Q: What does PET-OMAD-S (machine-learned potential) give for Pd3PtAl3Ge (space group R3)?
A: The average volume per atom is 14.4 Å^3/atom.

Task: estimate the MACE-MPA-0 (machine-learned potential) result for SiGe (space group P3m1).
Answer: average volume per atom 21.8 Å^3/atom

Task: estimate the PBE result for Pb5STe4 (space group I4/mmm) (uniaxially strained by +3% along [100]).
Answer: average volume per atom 34.2 Å^3/atom

Task: estimate the PET-OMat-S (machine-learned potential) result for SrTiNi2Zn (space group Amm2) ((001)-plane biaxial strain: -2%).
Answer: average volume per atom 18.5 Å^3/atom

Q: What does PBEsol give for SnGe7 (space group P3m1) ((0001)-plane biaxial strain: +3%)?
A: The average volume per atom is 25.4 Å^3/atom.

Task: estimate the PET-OMat-S (machine-learned potential) result for ScInS2Se (space group P2/m).
Answer: average volume per atom 23.7 Å^3/atom

Task: estimate the PW91 result for B2 TiRu (space group Pm-3m) (uniaxially strained by -2.4% along [110]).
Answer: average volume per atom 14.5 Å^3/atom
In experiments on unstrained TiRu (Pm-3m), the volume is 14.42 Å³/atom (diffraction).

Task: estimate the LDA result for RhCu3Al8 (space group C2) ((001)-plane biaxial strain: +2.4%).
Answer: average volume per atom 14.6 Å^3/atom

Task: estimate the MACE-MPA-0 (machine-learned potential) result for CoAl2O4 spinel.
Answer: average volume per atom 9.8 Å^3/atom

Task: estimate the PET-OMAD-S (machine-learned potential) result for Sr2ZrHfS6 (space group P-3m1) (at 4.5 GPa).
Answer: average volume per atom 21.4 Å^3/atom

Q: What does WC give for Sr2TiSnO6 (space group Fm-3m) (at 6 GPa)?
A: The average volume per atom is 12.2 Å^3/atom.

Task: estimate the PBE result for La3AlO6 (space group Amm2).
Answer: average volume per atom 14.9 Å^3/atom

Q: What does PBEsol give for In6Se7 (space group P21/m) (at 1 GPa)?
A: The average volume per atom is 24.7 Å^3/atom.
Experimentally, In6Se7 (P21) at ambient pressure has a volume of 25.55 Å³/atom (diffraction).

Task: estimate the PW91 result for white tin (Sn) ((001)-plane biaxial strain: +2%).
Answer: average volume per atom 29.7 Å^3/atom
Experiment gives unstrained Sn (I41/amd) a volume of 27.05 Å³/atom (diffraction).

Q: What does PBE give for K2AuInCl6 (space group Fm-3m)?
A: The average volume per atom is 29.5 Å^3/atom.

Q: What does PBE give for fcc Nb?
A: The average volume per atom is 18.7 Å^3/atom.
In the lab, Nb (Im-3m) shows a volume of 18.07 Å³/atom (diffraction).

Task: estimate the PBEsol result for Ga4NPAs2 (space group R3m).
Answer: average volume per atom 19.1 Å^3/atom

Q: What does PET-OMAD-S (machine-learned potential) give for η2-AlCu ((001)-plane biaxial strain: +1%)?
A: The average volume per atom is 13.8 Å^3/atom.
When unstrained AlCu (C2/m) is measured, the volume is 14.03 Å³/atom (diffraction).

Task: estimate the bond-order (force field) result for Cd3Se2Te (space group P3m1).
Answer: average volume per atom 29.5 Å^3/atom

Task: estimate the PET-MAD-S 1.6 (machine-learned potential) result for wurtzite LiBr (space group P63mc) (-4.5% uniaxial strain along [1-100]).
Answer: average volume per atom 24.6 Å^3/atom
As measured, unstrained LiBr (Fm-3m) has a volume of 20.81 Å³/atom (diffraction).

Task: estimate the PBE result for Pb2CGe (space group P-4m2).
Answer: average volume per atom 25.8 Å^3/atom

Task: estimate the revPBE result for SnSi2Ge3 (space group Cm) (Imm2 order).
Answer: average volume per atom 24.7 Å^3/atom

Q: What does PBEsol give for A-type Gd2O3 (uniaxially strained by -3% along [1-100])?
A: The average volume per atom is 13.8 Å^3/atom.
In the lab, unstrained Gd2O3 (Ia-3) shows a volume of 15.80 Å³/atom (293 K, diffraction).

Q: What does PBE give for NaBaZrBiO6 (space group F-43m)?
A: The average volume per atom is 14.8 Å^3/atom.

Task: estimate the MS2 result for NaPdGa6 (space group P4/mmm).
Answer: average volume per atom 18.8 Å^3/atom

Q: What does r2SCAN give for CuBePI (space group Pmm2) (at 1 GPa)?
A: The average volume per atom is 20.3 Å^3/atom.

Q: What does MACE-MPA-0 (machine-learned potential) give for HfTi2O6 (space group P-3m1)?
A: The average volume per atom is 9.9 Å^3/atom.

Q: What does r2SCAN give for Ta3Ge4Si2 (space group C222)?
A: The average volume per atom is 15.5 Å^3/atom.

Q: What does PET-OMat-S (machine-learned potential) give for Ge5S4Se (space group I4/mmm)?
A: The average volume per atom is 20.7 Å^3/atom.

Task: estimate the rev-vdW-DF2 result for GeBi4Te7 (space group P-3m1) ((0001)-plane biaxial strain: -0.5%).
Answer: average volume per atom 33.1 Å^3/atom

Q: What does PBE give for W2MoGeSi5 (space group Cm)?
A: The average volume per atom is 14.0 Å^3/atom.

Q: What does r2SCAN give for AgAl (space group Pm) ((001)-plane biaxial strain: +3%)?
A: The average volume per atom is 16.9 Å^3/atom.
Experiment gives unstrained AgAl (R-3m) a volume of 17.18 Å³/atom (diffraction).